Simulation summary

ordered Mg0.5Hg0.25Zn0.25S in I-42m
functional: a hybrid's calculation of manganese's light (HSE06 ΔSCF on r2SCAN+U's structure, scaled to measurement)
Mn²⁺ emission energy: 2.14 eV

CaHo2ZrN4 in Fmm2
functional: HSE
remark: 4f levels left out
calculated band gap: 1.79 eV

Ga2SeS2 in I41md
functional: G0W0 from r2SCAN (with r2SCAN's spin-orbit coupling added)
calculated min. direct gap (G0W0, incl. SOC): 3.98 eV
calculated minimum direct gap minus fundamental gap from G0W0 with spin-orbit coupling: 0.00 eV

TmCu4Ge2 in P42/mnm
functional: r²SCAN
volume: 14.8 Å3/atom

MgZrN2 in P63/mmc
functional: HSE
calculated Eg^dir: 2.08 eV
calculated energy gap including spin-orbit interaction: 1.10 eV

AgAuCl4 in C2/c
functional: r2SCAN+D4
magnetic moment per atom: 0.00 μB per atom

ScVO3 in Ibca, gap: HSE06, wavelength: 589, thickness: 500
functional: r2SCAN+U with independent particles and HSE06's gap, at long wavelengths
long-wavelength refractive index (IPA): 2.09
long-wavelength birefringence in the independent-particle approximation: 0.052

La2SnSb in R-3m
functional: r²SCAN
shear modulus of elasticity: 15 GPa
E: 41 GPa